Computed values

Compound & Symmetry & System & Functional & Remark & Average volume per atom [Å³/atom] & lab value \\
\hline
monoclinic As$_2$BaGeO$_8$ & C2/m & - & PBEsol & - & 14.0 & - \\
orthorhombic PRhS & Pmn2$_1$ & - & PET-MAD-S 1.6 (machine-learned potential) & - & 15.6 & - \\
tetragonal yttrium iron oxide Y$_2$FeO$_4$ & I4/mmm & under 4 GPa & MACE-MPA-0 (machine-learned potential) & - & 12.4 & - \\
chalcopyrite BCuSe$_2$ & - & -3% biaxial strain parallel to (001) & SOGGA11 & - & 16.4 & - \\
ZrTi2Pt3Si3 & P3m1 & +1% biaxial strain in the (0001) plane & HSE06 & - & 17.6 & - \\
In3N2Sb & P31m & +2% uniaxial strain along [0001] & PET-OMAD-S (machine-learned potential) & - & 20.8 & - \\
tetragonal Ru-Ni-Cu compound RuNi$_3$Cu$_3$ & I4mm & - & MACE-MPA-0 (machine-learned potential) & - & 11.9 & - \\
orthorhombic manganese aluminum boride Mn$_3$AlB$_4$ & Pmmm & -1% biaxial strain parallel to (001) & PBEsol & - & 8.2 & - \\
ilmenite-type ZnTiO3 & R-3 & -1% uniaxial strain along [0001] & PET-OMat-S (machine-learned potential) & - & 10.6 & - \\
YTiGe & P4/nmm & - & GAM & - & 21.1 & volume = 20.85 Å³/atom (diffraction) \\
orthorhombic lithium cobalt nitride LiCoN & Pmn2$_1$ & - & MACE-MPA-0 (machine-learned potential) & - & 9.8 & - \\
B20 CoSi & P213 & -1.5% biaxial strain in the (110) plane & N12 & - & 10.6 & - \\
HgAt & Fm-3m & - & LAK & - & 39.9 & - \\
tetragonal BaCuFSe & P4/nmm & - & LDA & - & 19.1 & - \\
orthorhombic Mg-Mn-Pt compound Mg$_5$MnPt$_6$ & Immm & - & HSE12 & not the ground state & 15.4 & - \\
WPt5Pd2 & Fmmm & - & PBEsol & - & 14.8 & - \\